First-principles data

* Ba₂MnSi₂O₇ (P-42₁m): HSE06 calculated energy band gap 4.39 eV
* half-Heusler LiMgSb: HSE06 calculated energy band gap 1.68 eV
* Ca4Sb2Te (I-42d): G0W0 with spin-orbit coupling calculated energy band gap 2.15 eV
* Cu₁₆Cd₇SnSi₈Se₂₄S₈ (Cm): HSEsol calculated energy band gap 1.61 eV
* Lu₂TiO₅ (Cmcm), start: r²SCAN: GW (G0W0 from r2SCAN) calculated energy band gap 5.32 eV
* Zn₂SnSiP₄ (I-4): HSE06 calculated energy band gap 1.94 eV
* SrCaTi2O6 (Pmc21): r2SCAN calculated energy band gap 2.76 eV
* Ba₁₅Ti₂₄SnO₆₄ (Cm): HSE06 calculated energy band gap 3.14 eV
* GeClF3 (Cmc21): HSE06 calculated energy band gap 6.34 eV
* indium sulfide (In₂S₃) (I4₁/amd), start: r²SCAN: GW (G0W0 from r2SCAN) calculated energy band gap 2.07 eV [experiment: band gap 2.12 eV (powder, optical characterisation)]
* LaLuO3 (Pnma): HSE06 calculated energy band gap 6.34 eV [experiment: optical gap 5.6 eV (perovskite)]
* Al₂Ge₂O₇ (P2₁/c): r2SCAN+rVV10 calculated energy band gap 4.17 eV
* ruarsite (RuAsS) (P2₁/c): QSGW calculated energy band gap 1.35 eV [experiment: optical gap 1.2 eV (arsenopyrite type, 298 K, approximate, diffuse reflectance)]
* alpha-SnS (Pnma), no spin: r2SCAN+rVV10 calculated energy band gap 0.98 eV [experiment: SnS (herzenbergite, Pnma): band gap 1.1 eV (indirect)]
* Lu₂Ru₂O₇ (Fd-3m): HSE06 calculated energy band gap 1.56 eV
* TlYTe₂ (R-3m): HSE06 calculated energy band gap 1.03 eV
* ZrGe₂O₆ (P-31m): HSEsol calculated energy band gap 5.39 eV
* V₆FeGa (Pm-3): r2SCAN calculated energy band gap 0.00 eV
* MgTi₃N₄ (I4/mmm): r2SCAN calculated energy band gap 0.00 eV
* lutetium calcium oxyborate (Ca₄LuO(BO₃)₃) (Cm): HSE06 calculated energy band gap 6.24 eV
* RuSb (Pnma): r2SCAN+rVV10 calculated energy band gap 0.00 eV [experiment: band gap 0 eV (a metal, no gap)]
* colquiriite LiCAF: HSE06 calculated energy band gap 10.22 eV [experiment: band gap 12.65 eV (Li2ZrF6 type)]
* orthorhombic Sb2Se3 (Pnma): HSE06 calculated energy band gap 1.40 eV [experiment: band gap 1.2 eV (orthorhombic)]
* Mn₁₂Ge₅ (I4/m): r2SCAN calculated energy band gap 0.00 eV
* LaPd₁₂ (I4/mmm): r2SCAN calculated energy band gap 0.00 eV
* Zr₃Tc₂Al (P4/mmm): r2SCAN calculated energy band gap 0.00 eV
* MgCdZn2S4 (Pc): DD-RSH-CAM with spin-orbit coupling calculated energy band gap 4.08 eV
* SnGe7 (P-43m): HSE06 (remark: without spin-orbit coupling) calculated energy band gap 0.13 eV [experiment: SnGe7 (alloy, Fd-3m): band gap 0.49 eV (film, 4 K, photoluminescence peak)]
* silver aluminum sulfide (AgAlS₂) (P3m1): HSE06 calculated energy band gap 2.85 eV [experiment: AgAlS2 (I-42d): band gap 3.19 eV (the energy of the direct band-edge exciton, at 300 K, by thermoreflectance spectroscopy, on a single crystal)]
* Lu7HfW8O32 (C2): HSE06 calculated energy band gap 0.13 eV
* GdMoB₄ (Pbam): r2SCAN calculated energy band gap 0.09 eV
* Zn₈O₂(BO₃)₃(OH)₃ (R32): r2SCANh calculated energy band gap 4.00 eV